Calculated properties

[PET-OMAD-S (machine-learned potential)] rhombohedral HfNiSi4 (space group R-3m): mean atomic volume = 15 Å3/atom
[DFT-PBE] orthorhombic AgCuAl6 (space group Pmmm), Zn_{Cu}, 1 out of 4: cell length a = 2.864 angstrom, b lattice parameter = 5.728 angstrom, unit cell dimension c = 7.832 angstrom, mean distance between the dopant and its 12 nearest neighbours = 2.801 angstrom, volume change per atom = 0.758 %
[PET-OMAD-S (machine-learned potential)] 2H-Si: mean atomic volume = 20 Å3/atom; vs measured: Si (Fd-3m): volume 20.02 Å³/atom (300 K, diffraction)
[DFT-PBE] Na2Te (space group Fm-3m), neutral Na-on-Te antisite, 24-atom cell, Te-rich (remark: doubtful: it includes the strain energy of another functional's geometry): E_form = 6.1 eV
[DFT-PBEsol] MnTe, slab model of the (110) surface, slab thickness of about 10 Å (remark: not the ground state): magnetic moment per atom = 2.2 μB per atom
[PBE+D3(BJ)] InGaSe2 (space group Cm), sheet, 2 layers: CBM effective mass = 0.15 m_0
[DFT-PBEsol] (001)-oriented monoclinic YNbO4 surface (space group P2/c), 5.3 Å thin film: conduction band minimum below the vacuum level = 3.2 eV
[DFT-PBEsol] rhombohedral MgSi2 (space group R-3m), neutral V_{Mg}, 48-atom simulation cell (remark: doubtful): density of states within about 0.4 eV of the Fermi energy = 0.247 states/eV per atom
[DFT-PBEsol] orthorhombic ordered In0.8Ga0.2Sb0.2As0.8 (space group Imm2): mean interatomic distance between arsenic and its 4 nearest neighbouring atoms = 2.616 angstrom
[DFT (LDA)] trigonal VS2 (space group P-3m1), 2D form, N = 2 layers: work function φ = 5.8 eV
[DFT (LDA)] trigonal SnSSe (space group P3m1), 2D form, N = 2 layers: hole effective mass mh* harmonically averaged over directions = 0.405 m_0
[DFT-PBE] Mo3Te4Se2, 2D form: mean nearest-neighbor separation = 2.630 angstrom, geometric thickness (center to center of the outermost atoms) = 3.784 angstrom, cell length a = 6.012 angstrom, mean interatomic distance between tellurium and its 3 nearest neighbouring atoms = 2.736 angstrom, mean interatomic distance between selenium and its 3 nearest neighbouring atoms = 2.546 angstrom
[PET-OMat-S (machine-learned potential)] YP (space group Fm-3m), (001) surface, 8.4 Å film: surface energy per unit area = 0.7 J m⁻²
[DFT-PBEsol] hexagonal CsVBr3 (space group P63/mmc), neutral Vac_{Cs}, 30-atom supercell, elemental reference states (remark: not the ground state): E_form = 1.9 eV
[DFT (r2SCAN)] (110)-oriented tetragonal MoSi2 surface, 9.0 Å thin film: density of states at the Fermi energy = 0.292 states/eV per atom
[DFT (LDA)] (11-20)-oriented trigonal CaAlAs surface (space group P3m1), 7.9 Å thin film: ionization energy = 3.2 eV